Calculated properties

Experiment gives C51H33Cl3O4S4 (P1) at ambient pressure a volume of 11.00 Å³/atom (150 K, diffraction).
Task: estimate the DFT (LDA) result for C51H33Cl3O4S4 (P1, no. 1) (under 2 GPa) (remark: doubtful: the cell isn't fully relaxed).
Answer: V/N 9.2 Å³/atom